Simulation summary

ZnSiO₃ (zinc metasilicate) in Cmme, orthorhombic; the learned potential PET-MAD, at its own relaxed structure and not DFT's; mean atomic volume of the MLFF-optimized structure 13.94 Å^3/atom; MLIP formation energy (MLIP-relaxed structures) -2.454 eV/atom; energy relative to competing phases from a machine-learning potential at its own optimized geometries 45 meV/atom [observed: ZnSiO3 (C2/c): volume 11.05 Å³/atom (diffraction); ZnSiO3 (phase not stated): formation enthalpy -294.6 kcal/mol (298 K)]
ScAu₂Cd in Fm-3m, cubic; r2SCAN; magnetization M 0.0 μ_B/atom
LuTiTaB6 in P6mm, no spin; r2SCAN; formation enthalpy -0.9 eV/atom
Ru4Ir3B3 in P63mc; r2SCAN; formation enthalpy -0.1 eV/atom
Cs4AgHgO4 in C2/m; r2SCAN; largest local moment 0.37 Bohr magnetons; μ_0M_s 0.00 T; FM stabilisation energy against the most favourable competing order 0.0 meV per magnetic atom
weberite-type Na₂Te₂O₇; an optimally tuned hybrid (PBE-based); optimally tuned α_SR 28.3 %; spread of the Wannier function used for tuning 0.90 Å²
CoVO₄ in Cc, monoclinic, treated as non-magnetic; r2SCAN+U; modulus of elasticity in shear 89.9 GPa; tensile modulus 233 GPa
Ba4Fe4O9 in Cmm2; r2SCAN+U; average volume per atom 15 Å^3/atom
KLiCdS₂ in I-4m2, tetragonal; HSEsol; computed band gap 2.9 eV
TlCrO2 in R-3m; r2SCAN+U; ρ_calc 9.15 g cm⁻³; ΔE vs. competing phases 113 meV/atom; total DOS at the Fermi energy 0.24 per eV per atom
PbLu₂Se₄ in C2/m, monoclinic; HSE06; computed minimum direct band gap 2.69 eV
LiAuI4 in C2/c; r2SCAN+rVV10; average volume per atom 35 Å^3/atom [observed: LiAuI4 (P21/c): volume 33.09 Å³/atom (diffraction)]